DFT results

Experiment gives ZnS (phase not stated) a formation enthalpy of -1.046 eV/atom (298 K). PET-MAD-S 1.6 (machine-learned potential) predicts that rock-salt ZnS in Fm-3m has an E_form of -0.71 eV/atom.
DFT-LDA gives the hafnium zirconium nitride Hf5ZrN6 in #187 a density of electronic states g(E) within roughly 0.4 eV on either side of the Fermi level of 0.252 states/eV per atom.
MACE-MPA-0 (machine-learned potential) gives Al2GaAs3 in I-4m2 an E_form of -0.44 eV/atom.
When unstrained GaP (zinc blende, F-43m) is measured, the band gap is 2.26 eV (indirect). revPBE gives cubic gallium monophosphide ((110) biaxial strain, ε = -1%) a computed bandgap energy of 1.50 eV.
rev-vdW-DF2 gives GeSc4Te7 in #164 ((0001) biaxial strain, ε = -1.6%) a computed bandgap energy of 0.29 eV.
DFT (PBEsol) predicts that the titanium vanadium oxide TiVO4 in #65 (-1% [001] uniaxial strain) has a computed bandgap energy of 0.00 eV.
PBE0 gives Mg4GeBr4 in #215 a computed minimum direct band gap of 2.067 eV.
DFT (r2SCAN) gives thorium disilicide in #139 a mean Fermi speed of 6.313 10⁵ m/s and an energy relative to the I41/amd phase of 380.8 meV/atom.
DFT (r2SCAN) gives Sn7Si in P3m1 (+1.5% biaxial strain in the (10-10) plane) a lattice constant c of 15.12 Å, a crystallographic density D_x of 5.251 g/cc, an average nearest-neighbor distance ⟨d_NN⟩ of 2.758 Å, a d_min(Sn–first shell) of 2.627 Å, a longest center-to-vertex distance in the Sn coordination polyhedron of 2.895 Å and a strain component in the direction normal to (10-10) of -0.842 %.
Experimentally, unstrained In2O3 (R-3c) has a volume of 12.61 Å³/atom (diffraction). SevenNet-0 (machine-learned potential) predicts that rh-diindium trioxide ((10-10) biaxial strain, ε = -1%) has an atomic volume of 13.2 Å³/atom.
When HfSiO4 (amorphous) at ambient pressure is measured, the band gap is 6.0 eV. PBE0@PBE predicts that hafnium(IV) silicate in #113 (at p = 2.5 GPa) has a computed bandgap energy of 5.87 eV.
DFT (r2SCAN) gives PbSi5C5Sn in #156 (remark: doubtful) a density of electronic states g(E) within roughly 0.4 eV on either side of the Fermi level of 0.128 states/eV per atom.
DFT-LDA gives Cu3Au-type SnNi3 (remark: doubtful) a density of electronic states g(E) within roughly 0.2 eV on either side of the Fermi level of 0.458 states/eV per atom.
PBE+rVV10L predicts that ordered ReSe1.5Te0.5 in #156 has an atomic volume of 21.6 Å³/atom.
AM05 predicts that the titanium tantalum oxide TiTaO4 in #65 has a magnetic moment per atom of 0.12 μB/atom.
DFT-LDA gives the barium calcium titanium oxide BaCa2Ti3O9 in #65 (constrained to the BaSr2Ti3O9 lattice) a computed bandgap energy of 1.72 eV.
DFT (r2SCAN) predicts that the scandium indium nitride Sc2InN3 in #123 has a compression modulus of 203 GPa.
SevenNet-0 (machine-learned potential) predicts that the ruthenium cobalt titanium silicide RuCo2TiSi4 in #166 has a compression modulus of 180 GPa.
MACE-MPA-0 (machine-learned potential) predicts that the iron zinc telluride FeZnTe2 in #160 (remark: not the ground state) has an atomic volume of 28.7 Å³/atom.
WC predicts that BeCd2HgS4 in Pmm2 (remark: doubtful) has a harmonic mean of the directional hole effective masses of 0.345 mₑ.
mBJ predicts that the cesium sodium bismuth fluoride Cs2NaBiF6 in #123 has a computed minimum direct band gap of 4.510 eV.
PW91 gives K2SbNbO6 in #123 an atomic volume of 13.0 Å³/atom.
PBE+U gives Gd2Pt3Ga10 in P4/mbm an E_form of -0.53 eV/atom.
Experimentally, BaF2 (Fm-3m) has a band gap of 10.5 eV. GW (G0W0@PBE) predicts that cubic BaF2 in Fm-3m has a computed bandgap energy of 9.49 eV.